{"formula": "Mg4GeSiO8", "sg": "F-43m", "xc": "SCAN", "effective mass of electrons [m0]": 0.38}
{"formula": "Co", "sg": "I4/mmm", "xc": "PET-OMat-S (machine-learned potential)", "volume per atom [Å3/atom]": 11.0, "experiment": "Co (Fm-3m): volume = 11.13 Å³/atom (diffraction)"}
{"formula": "Co2RhMo", "sg": "P3m1", "xc": "MS2", "remark": "doubtful: it includes the strain energy of another functional's geometry", "enthalpy of formation [eV per atom]": 0.09}
{"formula": "BaIr2Bi2", "sg": "I4/mmm", "xc": "DFT (PBEsol)", "mean density of states in a window of roughly ±0.2 eV centred on E_F [states/eV per atom]": 0.584, "Drude ħω_p (rms average over x, y and z) [eV]": 3.705, "ħω_p,ab [eV]": 3.477, "intraband plasma frequency ω_p (E ∥ c) [eV]": 4.122, "bulk resistivity × MFP, directional mean [10⁻¹⁶ Ω m²]": 17.56, "bulk resistivity × MFP, basal plane [10⁻¹⁶ Ω m²]": 19.84}